Calculated properties

Formula; Symmetry; System; Functional; Remark; Result; measured
LaTiPd2; P4/mmm; at the lattice parameters of LaScPd2; rev-vdW-DF2; -; average DOS within approximately ±0.2 eV of the Fermi level 1.215 states/eV per atom; -
fluorite-type NiSi2; -; +1% (001) biaxial strain; DFT-r2SCAN; -; "average DOS within approximately ±0.2 eV of the Fermi level 0.273 states/eV per atom; ⟨vF⟩ 6.646 10⁵ m/s; orientationally averaged unscreened plasma frequency 5.340 eV; basal-plane Drude plasma energy ħω_p 5.389 eV; Drude plasma frequency for light polarized along c 5.240 eV; orientation-averaged ρλ product 14.07 10⁻¹⁶ Ω m²"; unstrained NiSi2 (Fm-3m): plasma energy 4.6 eV
TaP; Pnma; -; DFT-PBEsol; -; average DOS within approximately ±0.2 eV of the Fermi level 0.317 states/eV per atom; -
NiAs-type CoSb; -; -; DFT (LDA); -; "average DOS within approximately ±0.2 eV of the Fermi level 0.601 states/eV per atom; ⟨vF⟩ 5.239 10⁵ m/s"; -
Nb6InSn; Pm-3; -; optB88-vdW; -; average DOS within approximately ±0.2 eV of the Fermi level 1.520 states/eV per atom; -
SiSe2F5; C2/m; +1.5% shear strain between [100] and [010]; rVV10; -; "average DOS within approximately ±0.2 eV of the Fermi level 0.137 states/eV per atom; strain energy 0.335 meV atom⁻¹; shear stress τ 0.443 GPa"; -
Ir3Zn; I4/mmm; -; DFT-HSE06; -; "average DOS within approximately ±0.2 eV of the Fermi level 0.416 states/eV per atom; ⟨vF⟩ 5.815 10⁵ m/s; arithmetic mean of the Voigt and Reuss shear moduli 143.1 GPa; polycrystalline Young's modulus (Hill) 371.6 GPa; single-crystal elastic constant C11 437.5 GPa; single-crystal elastic constant C12 244.7 GPa"; -
Hf3Se4Te2; C2/m; -1.5% (100) biaxial strain; rVV10; -; "average DOS within approximately ±0.2 eV of the Fermi level 0.148 states/eV per atom; strain energy 2.913 meV atom⁻¹; avg. in-plane stress (+ = tension) -1.049 GPa"; -
hexagonal Mn3Ge; P6_3/mmc; uniaxial strain ε = -1.5% along [0001]; BLYP; -; "average DOS within approximately ±0.2 eV of the Fermi level 1.427 states/eV per atom; DOS spin polarization near EF -20.79 %; maximum local spin moment 2.073 Bohr magnetons"; unstrained Mn3Ge (hexagonal, P63/mmc): ordered moment 2 μB (for Mn, neutron diffraction)
Hf2PtTe6; P-3m1; -; rVV10; -; "average DOS within approximately ±0.2 eV of the Fermi level 0.280 states/eV per atom; arithmetic mean of the Voigt and Reuss shear moduli 20.73 GPa; polycrystalline Young's modulus (Hill) 51.81 GPa; single-crystal elastic constant C11 89.04 GPa; single-crystal elastic constant C12 24.54 GPa; single-crystal elastic constant C13 18.04 GPa"; -
TaNbP2; Pmm2; -; HSE12s; -; "average DOS within approximately ±0.2 eV of the Fermi level 0.071 states/eV per atom; arithmetic mean of the Voigt and Reuss shear moduli 130.4 GPa; polycrystalline Young's modulus (Hill) 326.8 GPa; Hill-averaged Poisson ratio 0.253; longitudinal acoustic velocity (polycrystalline average) 6.638 km/s; isotropic aggregate VS 3.816 km/s"; -
W4Cu3; P6/mmm; -; DFT-r2SCAN; -; average DOS within approximately ±0.2 eV of the Fermi level 0.790 states/eV per atom; -
TiNiC; P-62m; -; DFT (LDA); -; average DOS within approximately ±0.2 eV of the Fermi level 0.400 states/eV per atom; -
Pt2GeSi; Fm-3m; at the lattice parameters of Ru2GeSi; DFT (LDA); -; "average DOS within approximately ±0.2 eV of the Fermi level 0.296 states/eV per atom; ⟨vF⟩ 10.28 10⁵ m/s"; -
Ag3AuCu2Sn2; Amm2; -; DFT-r2SCAN; -; average DOS within approximately ±0.2 eV of the Fermi level 0.257 states/eV per atom; -
Ni5AuSn2; Amm2; -; optB88-vdW; -; average DOS within approximately ±0.2 eV of the Fermi level 0.614 states/eV per atom; -
SrPd2Si2; I4/mmm; -; DFT-r2SCAN; -; "average DOS within approximately ±0.2 eV of the Fermi level 0.540 states/eV per atom; orientationally averaged unscreened plasma frequency 5.420 eV; basal-plane Drude plasma energy ħω_p 5.327 eV; Drude plasma frequency for light polarized along c 5.601 eV; orientation-averaged ρλ product 10.97 10⁻¹⁶ Ω m²; in-plane ρ0 × λ (⊥ c) 10.58 10⁻¹⁶ Ω m²"; -
Cu2Ga3; P-3m1; at the lattice parameters of Cu2Al3; DFT (LDA); -; average DOS within approximately ±0.2 eV of the Fermi level 0.364 states/eV per atom; -
WGa; Cmcm; -; DFT-PBEsol; -; "average DOS within approximately ±0.2 eV of the Fermi level 0.659 states/eV per atom; ⟨vF⟩ 4.349 10⁵ m/s"; -
ZrNbWPd; Immm; uniaxial strain ε = +1% along [010]; OFR2; -; average DOS within approximately ±0.2 eV of the Fermi level 0.827 states/eV per atom; -
WCl3; R-3c; -; mTASK; doubtful: a missing or small moment may come from starting with too little spin, or none; average DOS within approximately ±0.2 eV of the Fermi level 0.776 states/eV per atom; -
Zr3NbGa2N2; P3m1; -; BEEF-vdW; -; average DOS within approximately ±0.2 eV of the Fermi level 0.486 states/eV per atom; -
V3Te; Pm-3n; -; DFT-PBEsol; -; "average DOS within approximately ±0.2 eV of the Fermi level 0.658 states/eV per atom; arithmetic mean of the Voigt and Reuss shear moduli 109.1 GPa; polycrystalline Young's modulus (Hill) 275.8 GPa; single-crystal elastic constant C11 365.0 GPa; single-crystal elastic constant C12 110.2 GPa; single-crystal elastic constant C44 98.31 GPa"; -
TiRh2; Cmmm; +0.5% (001) biaxial strain; BLYP; -; "average DOS within approximately ±0.2 eV of the Fermi level 0.756 states/eV per atom; strain energy 0.623 meV atom⁻¹; avg. in-plane stress (+ = tension) 1.201 GPa"; -
C49 TiSi2; -; -1% (100) biaxial strain; DFT-PBEsol; -; "average DOS within approximately ±0.2 eV of the Fermi level 0.262 states/eV per atom; strain energy 2.316 meV atom⁻¹; avg. in-plane stress (+ = tension) -2.764 GPa"; -
TaNb2Ru; F-43m; -; DFT (LDA); -; "average DOS within approximately ±0.2 eV of the Fermi level 0.572 states/eV per atom; ⟨vF⟩ 5.240 10⁵ m/s"; -
NaZr2SbTe2; R-3m; -; DFT-PBEsol; -; "average DOS within approximately ±0.2 eV of the Fermi level 0.361 states/eV per atom; arithmetic mean of the Voigt and Reuss shear moduli 24.14 GPa; polycrystalline Young's modulus (Hill) 62.37 GPa; single-crystal elastic constant C11 82.88 GPa; single-crystal elastic constant C12 36.82 GPa; single-crystal elastic constant C13 35.72 GPa"; -
BaCdIn3; I-4m2; +2% uniaxial strain along [100]; DFT-HSE06; -; "average DOS within approximately ±0.2 eV of the Fermi level 0.296 states/eV per atom; strain energy 2.266 meV atom⁻¹; applied uniaxial stress (σ > 0 for tension) 1.144 GPa"; -
Ti2SnAsTe2; P-4m2; -; rVV10; -; "average DOS within approximately ±0.2 eV of the Fermi level 0.575 states/eV per atom; arithmetic mean of the Voigt and Reuss shear moduli 36.85 GPa; polycrystalline Young's modulus (Hill) 95.52 GPa; single-crystal elastic constant C11 115.5 GPa; single-crystal elastic constant C12 74.19 GPa; single-crystal elastic constant C13 46.24 GPa"; -
WRh6Sn; P4/mmm; -; DFT-r2SCAN; -; average DOS within approximately ±0.2 eV of the Fermi level 0.572 states/eV per atom; -
Ta8Al; I4/mmm; -; r2SCAN+SOC; -; average DOS within approximately ±0.2 eV of the Fermi level 0.984 states/eV per atom; -
Hf2ZrVN4; Pmmm; at the lattice parameters of Hf2ZrTiN4; DFT (LDA); -; "average DOS within approximately ±0.2 eV of the Fermi level 0.499 states/eV per atom; DOS spin polarization near EF 16.74 %; maximum local spin moment 0.634 Bohr magnetons"; -